Simulation summary

Ag6GaO2 [P-3m1], no spin
functional: DFT (r2SCAN)
D_calc: 9.23 g cm⁻³
atomization energy per atom: 3.47 eV/atom
D(EF): 0.174 per eV per atom

RbBr3 [I4/mcm]
functional: DFT (r2SCAN)
remark: without LO-TO splitting
ω_max(Γ): 199 1/cm

CClN [Pmmn]
functional: r2SCAN+D4
cell volume per atom: 19.8 Å³ per atom
expt.: volume 21.63 Å³/atom (diffraction)

ClHSc [R-3m]
functional: r2SCAN+rVV10
net magnetic moment μ: 0.00 μB per atom

Be2CuRu [Fm-3m]
functional: DFT (r2SCAN)
charge-current spin polarization Pj (majority spin positive): 0.0 %
lowest intraband plasma frequency over all polarization directions: 5.94 eV
free-carrier plasma frequency along the direction where it is highest: 5.94 eV
mean ρλ: 11.0 10⁻¹⁶ Ω m²
ρ0λ along the optimal transport axis: 11.0 10⁻¹⁶ Ω m²
resistivity × electron MFP, worst axis: 11.0 10⁻¹⁶ Ω m²

BrFPd [P3m1]
functional: the Bethe-Salpeter equation (on r2SCAN's bands)
S1 exciton binding energy (BSE): 0.867 eV
singlet–triplet energy gap ΔEST: 361.7 meV

BrLi3S3Ti [Pmm2]
functional: at 0 K, r2SCAN+rVV10
largest component of the clamped Pockels tensor: 25.77 pm/V
n³r^S in the optimum orientation: 481.2 pm/V
highest ratio of constant-strain n³r to relative permittivity along the field: 16.81 pm/V

LaRhSi [P4/nmm]
functional: DFT (r2SCAN)
net magnetic moment μ: 0.00 μB per atom

FNZn2 [Pmc2_1]
functional: r2SCAN+rVV10
net magnetic moment μ: 0.00 μB per atom

rock-salt PbTe [Fm-3m]
functional: DFT-PBEsol
D_calc: 8.32 g cm⁻³
expt.: density 8.25 g/cm³ (NaCl type, X-ray density from lattice constant)

B4Ir3Mg [P6_3/m]
functional: r2SCAN+rVV10
net magnetic moment μ: 0.00 μB per atom

AlGe2Nb12Te [Fm-3], (111) facet
functional: DFT-PBEsol
electron work function: 3.75 eV